DFT results

- NaBC2O6 (space group I-42d): r2SCAN volume per atom 11.5 A^3/atom
- Pd3GdSi2 (space group Imma, no. 74): r2SCAN volume per atom 16.7 A^3/atom
- PbTl2TeBr2 (space group I4/mmm, no. 139): r2SCAN volume per atom 36.5 A^3/atom
- Al7Co16Fe9 (space group Fm-3m, no. 225): r2SCAN volume per atom 11.3 A^3/atom
- Nb3NiSe6 (space group P6322, no. 182): PBE volume per atom 19.9 A^3/atom
- CoZnNa2O4 (space group Pc, no. 7): r2SCAN volume per atom 13.4 A^3/atom
- Ta3Os5B2 (space group P4/mbm): PBE volume per atom 13.7 A^3/atom
- SnCu2Mn4Ti (space group Amm2, no. 38): r2SCAN+rVV10 volume per atom 14.8 A^3/atom
- Al3Cu3Co2Ta4 (space group Amm2, no. 38): PBE volume per atom 14.1 A^3/atom
- Sr2RaTeO6 (space group Imm2, no. 44): r2SCAN volume per atom 16.0 A^3/atom
- FeOCl (space group Pmn21, no. 31): r2SCAN+rVV10 volume per atom 17.6 A^3/atom; vs experimental value: FeOCl (Pmmn): volume = 16.47 Å³/atom (diffraction)
- IrNaSe2 (space group Fd-3m, no. 227): r2SCAN volume per atom 20.0 A^3/atom
- Cu2DySi2 (space group I4/mmm, no. 139): r2SCAN volume per atom 15.5 A^3/atom
- BaGe2S5 (space group P31m, no. 157): r2SCAN+rVV10 volume per atom 24.1 A^3/atom; vs experimental value: BaGe2S5 (Fd-3m): volume = 25.84 Å³/atom (diffraction)
- LiNi5Si2 (space group P4/mmm): LDA volume per atom 10.0 A^3/atom
- LiLuO2 (space group Fd-3m): HSE06 volume per atom 11.9 A^3/atom